We ran r²SCAN on PbSi<sub>2</sub>Ge<sub>3</sub> (I-4m2) (remark: without LO-TO splitting) and found that its top optical phonon is 379 cm-1.
We ran HSE06@PBE on orthorhombic tridymite (silicon dioxide) (C222<sub>1</sub>) (+0.75% uniaxial strain along [100]) and found that its calculated smallest direct gap is 7.343 eV. As measured, unstrained SiO2 (P42/mnm) has an optical gap of 8.75 eV (single crystal, 290 K, optical absorption threshold).
We ran PW91 on barium metaantimonate (P-31m) (+1.2% biaxial strain in the (0001) plane) and found that its volume is 16.9 Å³/atom. Experiment gives unstrained BaSb2O6 (P-31m) a volume of 15.59 Å³/atom (294 K, diffraction).
When ordered In<sub>0.5</sub>Ga<sub>0.5</sub>S<sub>0.25</sub>Se<sub>0.75</sub> (P3m1) is calculated with optB88-vdW, the energy of formation is -0.60 eV/atom.
When ordered CuIn<sub>0.5</sub>Ga<sub>0.5</sub>Te<sub>2</sub> (I-4) is calculated with PBE+D3(BJ), the calculated smallest direct gap is 0.279 eV. In experiments on CuIn0.5Ga0.5Te2 (alloy, I-42d), the band gap is 1.27 eV (film, optical absorption).
When hafnium(IV) selenide (I-42d) is calculated with GGA-PBE, the shear modulus (Hill average) is 5.39 GPa, the Young's modulus (Hill average) is 12.86 GPa, the elastic constant C11 is 13.44 GPa, the elastic constant C12 is -0.73 GPa and the elastic constant C13 is 6.38 GPa.
We ran GGA-PBE on In<sub>3</sub>Ga<sub>3</sub>P<sub>4</sub>As<sub>2</sub> (Cm) (remark: doubtful: the gap is so narrow that the bands may be inverted) and found that its mean electron mass is 0.03 m_e.
We ran MACE-MPA-0 (machine-learned potential) on Hf2SnSiO8 (Cmm2) and found that its volume is 11.4 Å³/atom.
We ran GGA-PBE on RuIrNiSi6 (I4mm) and found that its density is 6.518 g/cm³, its mean distance to the nearest neighbour is 2.408 Å, its lattice constant a is 3.924 Å, its lattice constant c is 17.23 Å and its mean distance from the Ir site to its 8 nearest neighbours is 2.471 Å.
We ran GGA-PBEsol on ordered W<sub>0.5</sub>Mo<sub>0.5</sub>O<sub>3</sub> (P4/nmm) and found that its lowest optical phonon at the zone centre (negative if imaginary) is -427.0 cm⁻¹.
When IrCu<sub>2</sub>Al (P4/mmm) is calculated with GGA-PBE, the energy of formation is -0.07 eV/atom.
When ordered Cd<sub>0.5</sub>Zn<sub>0.5</sub>S<sub>0.75</sub>Se<sub>0.25</sub> (R3m) (+1.5% uniaxial strain along [0001]) is calculated with SevenNet-0+D3(BJ) (machine-learned potential), the energy relative to the unstrained cell is 1.297 meV/atom and the uniaxial stress, positive in tension is 1.216 GPa.